Simulation summary

| crystal | space group | system | theory | formation energy from the elements [eV per atom] | measured |
|---|---|---|---|---|---|
| AlMoO3 | C2/c | - | r²SCAN+U | -2.58 | - |
| TiLaSbO$_6$ | P312, trigonal | - | r2SCAN | -2.84 | - |
| Ga$_2$MgTe$_4$ | I$\bar{4}$, tetragonal | - | r²SCAN+rVV10 | -0.57 | - |
| AlLa$_5$Si$_2$O$_{13}$ | Pm, monoclinic | - | r2SCAN | -3.60 | - |
| ordered ZnTe$_{0.5}$S$_{0.5}$ | Cm, monoclinic | - | HSE06 | -0.75 | - |
| Nb$_2$Ta$_2$C$_3$ | C2/m, monoclinic | - | r2SCAN | -0.69 | - |
| Ti5NbC5 | C2/m | - | r2SCAN | -0.91 | - |
| CdBa | Cmcm, orthorhombic | - | r²SCAN+rVV10 | -0.30 | - |
| GaZn$_3$CuS$_5$ | P1, triclinic | - | r2SCAN | -0.86 | - |
| Al$_2$Ca$_5$ | P2$_1$/m, monoclinic | - | r2SCAN | -0.17 | - |
| In$_3$AuZr$_4$ | P4/mmm, tetragonal | - | r2SCAN | -0.45 | - |
| fcc Ir | - | - | r2SCAN | 0.00 | - |
| In$_2$Pd$_9$Pa | P4/mmm, tetragonal | - | r2SCAN | -0.65 | - |
| Sr2Bi4Ti5O18 | Aea2 | - | HSE06 | -2.52 | - |
| TiVPbC | P-3m1 | - | PBEsol | -0.45 | - |
| TiCrLaCaO$_6$ | Cm, monoclinic | - | r2SCAN | -3.33 | - |
| Mo$_2$TaB$_2$ | P4/mbm, tetragonal | - | r2SCAN | -0.50 | - |
| RbLiCdSe2 | I-4m2 | - | r2SCAN | -1.22 | - |
| Ta4Nb2C5 | C2/m | - | r2SCAN | -0.70 | - |
| Hf2TiO6 | P42/mnm | - | r2SCAN | -3.59 | - |
| WZnSrBaO$_6$ | I$\bar{4}$, tetragonal | - | r2SCAN | -2.70 | - |
| SrSi$_2$ | P6/mmm, hexagonal | - | r2SCAN | -0.36 | SrSi2 (I41/amd): formation enthalpy = -120.9 kJ/mol (298 K, Knudsen effusion mass spectrometry and weight loss) |
| Ti5Sn2 | R-3m | no spin | r2SCAN | -0.27 | - |
| Sn$_7$La$_3$ | Cmmm, orthorhombic | - | r2SCAN | -0.67 | - |